VF5 (Pnma): calculated and measured properties

Volume
- calculated, r2SCAN+rVV10: 12.96 Å³/atom
- experiment: 14.16 Å³/atom (diffraction)

Formation energy
- calculated, r2SCAN+rVV10: -2.949 eV/atom
- experiment: -1481 kJ/mol, or -2.558 eV/atom (formation enthalpy, orthorhombic)